DFT results

L12 Fe3Ga [#221], uniaxially strained by -0.75% along [111] | DFT-LDA | volume per atom: 11.1 Å^3/atom; vs measured: unstrained Fe3Ga (Pm-3m): volume 12.45 Å³/atom (diffraction)
Ga8P7Sb [#121] | DFT (PBEsol) | volume per atom: 21.0 Å^3/atom
InBP2 [#156], (0001) in-plane biaxial strain of -0.75% | DFT (PBEsol) | volume per atom: 17.5 Å^3/atom
titanium diselenide (TiSe2) [#160], under 0.5 GPa | vdW-DF-cx | volume per atom: 21.2 Å^3/atom; vs measured: TiSe2 (P-3m1) at ambient pressure: volume 21.60 Å³/atom (diffraction)
HfTi2P4 [#71] | DFT (r2SCAN) | volume per atom: 15.6 Å^3/atom
GeMg4O5 [I4/mmm], at 20 GPa | DFT (r2SCAN) | volume per atom: 9.2 Å^3/atom
Cd2SeTe [#38] | r2SCAN+rVV10 (remark: doubtful: two programs disagree under rev-vdW-DF2) | volume per atom: 27.7 Å^3/atom
Chevrel-phase Mo3Te4, (11-20) in-plane biaxial strain of -0.8% | PET-MAD-S 1.6 (machine-learned potential) | volume per atom: 26.1 Å^3/atom; vs measured: unstrained Mo3Te4 (R-3): volume 24.94 Å³/atom (293 K, diffraction)